Mg2In2Se5 (magnesium indium selenide) (P-3m1, no. 164) by PET-MAD-S 1.6+D3(BJ) (machine-learned potential) → average volume per atom 25.3 Å³ per atom
Li2ZnBr4 (lithium zinc bromide) (I-4, no. 82) by SevenNet-l3i5 (machine-learned potential) → E_f -1.35 eV per atom
ZrCl4 (I-42m) by HSE06+D3 → average volume per atom 35.1 Å³ per atom; vs experiment: ZrCl4 (P2/c): volume 27.82 Å³/atom (diffraction)
CrVCoSi (chromium vanadium cobalt silicide) (F-43m, no. 216) by HSE (remark: doubtful) → calculated band gap 1.02 eV
SrCO3 (Imm2, no. 44) by r²SCAN → electron effective mass m* 0.60 m₀
Li2ZnCdIn2Se6 (P1) by HSE → average volume per atom 26.2 Å³ per atom
La2Al2TeSe3 (Pm, no. 6) by r²SCAN → average distance from the Al site to its first coordination shell 2.529 Å
Cd4SSeTe2 (P-42m, no. 111) by DFT-LDA → minimum optical phonon frequency ω_min at the Γ point (imaginary modes negative) 38.00 cm^-1